Simulation summary

We ran GLLB-SC on 8H-ZnS and found that its computed lowest direct bandgap is 3.763 eV. Experimentally, it has a band gap of 3.83 eV (8H).
When trigonal ordered GeS$_{0.8}$Se$_{1.2}$ (P-3m1, #164) (+3.6% biaxial strain in the (0001) plane, other dimensions held) is calculated with DFT-LDA, the D(E) averaged from about 0.4 eV below to about 0.4 eV above E$_F$ is 0.271 states/eV per atom, the E(ε) − E(0) is 26.06 meV per atom and the mean in-plane stress (negative in compression) is 5.497 GPa.
When trigonal Rb$_2$TiF$_6$ (P-3m1, #164) is calculated with DFT (PBE), the lowest optical-branch frequency at the BZ center (negative for an imaginary mode) is 56.17 cm-1, the ε$_∞$ (isotropic average) is 2.267, the isotropically averaged refractive index n(λ → ∞) is 1.506 and the refractive index difference n$_e$ − n$_o$ is -0.023.
We ran PET-MAD-S 1.6+D3(BJ) (machine-learned potential) on HgCd3S2Se2 (Pmm2) and found that its shear modulus (VRH average) is 13.66 GPa, its Hill-averaged Young's modulus is 37.87 GPa, its Poisson's ratio ν$_H$ in the Hill approximation is 0.386, its polycrystalline longitudinal sound velocity is 3.541 km/s, its isotropic aggregate V$_S$ is 1.524 km/s and its elastic-constant Debye temperature T$_D$ is 171.3 K.
When orthorhombic ordered Mg$_{0.25}$Zn$_{0.75}$O (Amm2, #38) (-3.6% uniaxial strain along [010], other dimensions held) is calculated with DFT (PBEsol), the mean NN distance is 1.946 Å, the min. O–1NN distance is 1.940 Å and the longest O bond length in the first coordination shell is 1.962 Å.
We ran DFT (PBEsol) on orthorhombic TiSO$_5$ (Pnma, #62) and found that its longest Ti bond length in the first coordination shell is 2.102 Å.
When IrCoNiPdSi8 (R3m) is calculated with DFT (PBE), the theoretical density is 6.127 g cm⁻³, the mean NN distance is 2.373 Å, the lattice parameter along the a axis is 3.921 Å, the unit-cell edge length c is 39.15 Å and the average Ir-site bond length (8 nearest neighbors) is 2.450 Å.
We ran DFT (PBEsol) on trigonal Cu$_2$ZnSnO$_4$ (P-3m1, #164) (-0.5% biaxial strain in the (0001) plane) and found that its atomic volume is 12.9 Å³ per atom.
When Heusler FeCo$_2$In (Fm-3m, #225) (at 6 GPa) is calculated with DFT (PBEsol), the atomic volume is 12.3 Å³ per atom. As measured, FeCo2In (Fm-3m) at ambient pressure has a volume of 11.67 Å³/atom (diffraction).
We ran DFT-LDA on rhombohedral Ga$_3$Al$_2$NAs$_4$ (R3m, #160) and found that its D(E) averaged from about 0.2 eV below to about 0.2 eV above E$_F$ is 0.075 states/eV per atom.
We ran DFT (r2SCAN) on tetragonal AlNb (P4/mmm, #123) and found that its D(E) averaged from about 0.2 eV below to about 0.2 eV above E$_F$ is 0.516 states/eV per atom and its average electron speed at the Fermi level is 5.563 10⁵ m/s.
We ran DFT (PBEsol) on C54 TiGe$_2$ (Fddd, #70) and found that its D(E) averaged from about 0.2 eV below to about 0.2 eV above E$_F$ is 0.357 states/eV per atom.
When tetragonal Ba$_2$ZrTiO$_6$ (P4/mmm, #123) is calculated with DFT (PBE), the computed lowest direct bandgap is 2.398 eV.
We ran PET-OMAD-S (machine-learned potential) on trigonal ordered Sc$_{0.5}$Al$_{0.5}$N (P-3m1, #164) (+1.5% biaxial strain in the (0001) plane) and found that its atomic volume is 10.0 Å³ per atom.
When trigonal MgZn$_2$O$_3$ (P3m1, #156) (+0.75% biaxial strain in the (0001) plane) is calculated with HSE06@PBE, the computed E$_g$ is 3.00 eV. In experiments on MgZn2O3 (alloy, P63mc), the band gap is 3.99 eV (film, optical transmission).
When gamma-VH2 (Fm-3m) is calculated with CHGNet 0.3.0 (machine-learned potential), the atomic volume is 6.1 Å³ per atom. Experiment gives VH2 (Fm-3m) a volume of 6.49 Å³/atom (diffraction).
We ran DFT (PBEsol) on an atomically thin sheet of HgPSe$_2$S and found that its hole effective mass m$_h$* harmonically averaged over directions is 0.410 m_e.
We ran DFT (PBEsol) on tetragonal LiLuO$_2$ (I4$_1$/amd, #141) and found that its atomic volume is 11.5 Å³ per atom.
When trigonal HfZrNbS$_6$ (P3m1, #156) (+1.2% shear strain between [1-100] and [11-20]) is calculated with PBE+D3(BJ), the computed E$_g$ is 0.00 eV.
We ran DFT (PBE) on zinc blende BN and found that its hole effective mass m$_h$* harmonically averaged over directions is 0.525 m_e.
When rhombohedral ordered Sc$_{0.75}$In$_{0.25}$N (R-3m, #166) (-1.5% uniaxial strain along [0001]) is calculated with DFT (PBEsol), the atomic volume is 11.4 Å³ per atom.
When rock salt ZrN is calculated with DFT (PBE), the D(E) averaged from about 0.2 eV below to about 0.2 eV above E$_F$ is 0.330 states/eV per atom and the average electron speed at the Fermi level is 10.25 10⁵ m/s.
We ran DFT (PBEsol) on Cu6FeGeS8 (F-43m) (at 10 GPa) and found that its atomic volume is 15.8 Å³ per atom.
We ran DFT (PBEsol) on Mg3CdS4 (P-43m) (-4.5% biaxial strain in the (111) plane, other dimensions held) and found that its lowest optical-branch frequency at the BZ center (negative for an imaginary mode) is 54.79 cm-1, its ε$_∞$ (isotropic average) is 4.613, its isotropically averaged refractive index n(λ → ∞) is 2.148 and its refractive index difference n$_e$ − n$_o$ is 0.018.